Computed values

Crystal & Space group & System & Functional & Remark & Result & observed \\
\hline
MgZnO2 & #166 & - & LDA+U & - & volume 9 Å³/atom & - \\
Cu4ZrTe4 & #121 & keeping the Cu4TiTe4 lattice & HSE & - & theoretical minimum direct band gap 2.151 eV & - \\
aluminum vanadate (AlVO4) & #216 & - & GGA-PBEsol & - & Hill-averaged shear modulus G_H 22.61 GPa; Young's modulus E in the Hill approximation 63.07 GPa; elastic stiffness coefficient c11 118.6 GPa; elastic stiffness coefficient c12 90.44 GPa; elastic stiffness coefficient c44 31.07 GPa & - \\
K2AgSb & Cmcm & -0.75% uniaxial strain along [100] & LDA & - & E(ε) − E(0) 0.241 meV per atom; stress along the uniaxial loading direction (positive for tension) -0.316 GPa & - \\
B27 titanium monosilicide & - & -1% biaxial strain parallel to (001) & GGA-PBEsol & - & electron-phonon coupling constant λ 0.113; electron mean free path λ (300 K) 16.26 nm & - \\
phosphorus (P) & #166 & - & r²SCAN+D3(BJ) & - & volume 26 Å³/atom & P (Cmce): volume = 19.03 Å³/atom (293 K, diffraction) \\
Sn4ZrS4Se6 & P3m1 & - & MGGAC & - & hole eff. mass (directional harmonic avg.) 0.466 m₀ & - \\
CuAl2-type AgIn2 & - & - & BEEF-vdW & - & min. optical phonon freq. at Γ (imag. as negative) 39.17 cm⁻¹ & - \\
trimanganese silicide (Mn3Si) & #223 & - & GGA-PBEsol & - & D_calc 7.550 g cm⁻³; average nearest-neighbor distance 2.262 Å; a 4.394 Å; mean Mn-site bond distance (CN = 14) 2.553 Å & Mn3Si (low temperature form, Fm-3m): density = 6.71 g/cm³ (pycnometry) \\
RuCu2Al & #47 & - & r²SCAN-L & doubtful: it includes the strain energy of another functional's geometry & formation energy per atom -0.2 eV per atom & - \\
CoTaO3 & #148 & - & r²SCAN+rVV10 & doubtful & average electron effective mass 2.13 m₀ & - \\
CdI2-type silicon disulfide & - & external pressure of 1.5 GPa & rev-vdW-DF2 & - & volume 17 Å³/atom & SiS2 (I-42d) at ambient pressure: volume = 21.34 Å³/atom (diffraction) \\